Computed values

CoAuP (P4/nmm) by DFT-PBEsol → cell volume per atom 13.5 Å^3/atom
cesium calcium arsenide (CsCa4As3) (P4/mmm) by SCAN+rVV10 → ΔHf -1.07 eV per atom
CaScGa (P4/nmm) by PET-MAD-S 1.6 (machine-learned potential) → lowest zone-center optical phonon frequency (negative if imaginary) 112.2 1/cm
Be4Hg2S3Se3 (P3m1) by PBEsol+D3 → direction-averaged hole mass mh (harmonic mean) 0.594 m0
TiSiC2 (P6_3mc) by DFT-r2SCAN → ΔHf -0.26 eV per atom
yttrium aluminum indium nitride (Y3Al2InN6) (C2/m) by DFT-PBEsol → ΔHf -1.10 eV per atom
Zn2Mg2S3Te (R3m), +1.5% isotropic strain within the (0001) plane by BLYP → lowest zone-center optical phonon frequency (negative if imaginary) 27.70 1/cm
Hg2SnSiAs4 (I-4), -1% biaxial strain in the (001) plane by DFT-r2SCAN (remark: without LO-TO splitting) → highest Γ-point phonon frequency 365 1/cm
Hf3Mn2In (Cmmm) by DFT-PBEsol (remark: without LO-TO splitting) → highest Γ-point phonon frequency 231 1/cm
PbZn4Se5 (Imm2) by DFT-r2SCAN → cell volume per atom 25.3 Å^3/atom
MoMn2Al intermetallic (Fm-3m), -1.5% isotropic strain within the (001) plane by MACE-MPA-0 (machine-learned potential) (remark: without LO-TO splitting) → highest Γ-point phonon frequency 358 1/cm
VPt2Al intermetallic (Fm-3m) by AM05 → cell volume per atom 14.5 Å^3/atom
niobium zirconium carbide (NbZr2C) (Cmcm), +3% isotropic strain within the (010) plane by optB88-vdW → DOS near EF (about ±0.2 eV) 0.981 states/eV per atom
barium zirconium sulfide (BaZrS3) (C2/m) by DFT-PBEsol → ΔHf -1.86 eV per atom
Al4N3P (P-43m) by DFT-PBEsol (remark: without LO-TO splitting) → highest Γ-point phonon frequency 565 1/cm
Ta8Pd intermetallic (I4/mmm), pressure: 3 GPa by SevenNet-l3i5 (machine-learned potential) (remark: without LO-TO splitting) → highest Γ-point phonon frequency 160 1/cm
Mg5CdPt4Au2 (I4/mmm), at 15 GPa by DFT (LDA) (remark: doubtful) → DOS near EF (about ±0.4 eV) 0.220 states/eV per atom
Pb5Sn3Se8 (R-3m) by DFT-r2SCAN → lowest zone-center optical phonon frequency (negative if imaginary) -39.03 1/cm
CsBrF6 (R-3m) by PET-OMat-S+D3(BJ) (machine-learned potential) → cell volume per atom 19.2 Å^3/atom [measured: CsBrF6 (R-3): volume = 17.48 Å³/atom (diffraction)]
vanadium oxide (V2O) (P-3m1) by N12 → cell volume per atom 10.2 Å^3/atom
Cd2HgSnS4 (Pmm2) by DFT-r2SCAN (remark: without LO-TO splitting) → highest Γ-point phonon frequency 275 1/cm
lead germanide (Pb2Ge3) (C2/m), lattice parameters set to Sn2Ge3 values by DFT-r2SCAN → DOS near EF (about ±0.2 eV) 0.100 states/eV per atom
Cu2SrSiS4 (I-42m), +3.6% biaxial (001) strain at constant perpendicular cell length by DFT-r2SCAN → lowest zone-center optical phonon frequency (negative if imaginary) 21.15 1/cm, mean clamped-ion dielectric constant 6.093, long-wavelength index of refraction (isotropic average) 2.468
gadolinium zirconium oxide (Gd3ZrO) (P-4m2) by DFT-HSE06 (remark: doubtful: the cells may be in different spin or electronic states, so their differences needn't come from the stated change) → cell volume per atom 23.9 Å^3/atom